Calculated properties

1. MgNiGaO4 in Imma, +1% biaxial strain in the (100) plane: DFT-HSE06 largest on-site spin moment 0.889 μ_B
2. CdCl2-type cobalt chloride: M08-SO largest on-site spin moment 2.707 μ_B [measured: ordered moment 3 μB (rhombohedral, for Co, neutron diffraction)]
3. orthorhombic Ag2CuF4 in Cmce, +1% biaxial strain in the (001) plane, other dimensions held: SCAN largest on-site spin moment 0.742 μ_B
4. wolframite-type nickel molybdate in P2/c, -2% biaxial strain in the (001) plane: DFT-HSE06 largest on-site spin moment 1.718 μ_B, strain energy Es 8.169 meV/atom, average in-plane stress (tensile positive) -6.038 GPa [measured: unstrained NiMoO4 (C2/m): ordered moment 1.62 μB (for Ni, 1.5 K, neutron powder diffraction)]
5. triclinic C30H16N9 in P-1, at 1 GPa: BEEF-vdW largest on-site spin moment 0.085 μ_B
6. monoclinic MgCd2Ni2O5 in Cm: DFT-HSE06 largest on-site spin moment 1.711 μ_B
7. IrSeSO8 in Cm: HSE06+D3(BJ) largest on-site spin moment 0.734 μ_B
8. monoclinic BaVI4 in P2/m, spins parallel: LDA+U largest on-site spin moment 2.779 μ_B
9. hexagonal BaMoSe3 in P6_3/mmc, at 2 GPa: DFT-HSE06 largest on-site spin moment 1.513 μ_B
10. tetragonal CrAlF6 in P4/mmm, P4/mmm order with 67% unlike pairs: HLE17 largest on-site spin moment 2.892 μ_B
11. orthorhombic Cu2CoI4 in Fmm2, +2.25% biaxial strain in the (001) plane, other dimensions held: DFT-PBEsol largest on-site spin moment 2.115 μ_B, median photon energy of the optical transitions 1.762 eV, strain energy Es 4.270 meV/atom, average in-plane stress (tensile positive) 1.056 GPa
12. orthorhombic CrAsSe in Pca2_1, spins up-up-down-down: DFT-HSE06 largest on-site spin moment 3.140 μ_B
13. rhombohedral Y2CoAgO6 in R-3: DFT-r2SCAN (remark: doubtful) largest on-site spin moment 0.664 μ_B
14. orthorhombic CrSiO3 in Pmma: DD-r2SCANH (remark: not the ground state) largest on-site spin moment 3.742 μ_B
15. rhombohedral Fe3N8 in R-3m, spins parallel: WC largest on-site spin moment 1.046 μ_B
16. RuAgF6 in R-3: SCAN (remark: doubtful: the run may have ended in a false, metastable or unconverged electronic or spin state) largest on-site spin moment 0.370 μ_B
17. H4MnAs3NS6 in R3, +1.5% biaxial strain in the (0001) plane: DFT-HSE06 largest on-site spin moment 4.564 μ_B, strain energy Es 1.533 meV/atom, average in-plane stress (tensile positive) 0.840 GPa
18. monoclinic LuCoGaO4 in Cm, at 6 GPa: Hartree-Fock largest on-site spin moment 2.784 μ_B
19. trigonal Rb2LiMnH6 in P-3m1: MS-B86bl largest on-site spin moment 2.007 μ_B
20. Fe2Se3 in R-3: DFT-PBEsol largest on-site spin moment 1.474 μ_B
21. triclinic C5H10N2NiO8 in P-1, at 4 GPa: BEEF-vdW largest on-site spin moment 1.619 μ_B
22. rhombohedral LiLa2FeO6 in R-3, -3% biaxial strain in the (11-20) plane: r2SCAN+rVV10 (remark: not the ground state) largest on-site spin moment 2.407 μ_B, strain energy Es 18.34 meV/atom, average in-plane stress (tensile positive) -9.465 GPa
23. orthorhombic FeAg3F7 in Cmmm, +3.6% shear strain between [100] and [001]: DFT-HSE06 largest on-site spin moment 4.353 μ_B
24. monoclinic RbCrS2 in C2/c: DFT-HSE06 (remark: doubtful: it relaxed to a cell whose proportions differ from the given one's by over 8%) largest on-site spin moment 2.781 μ_B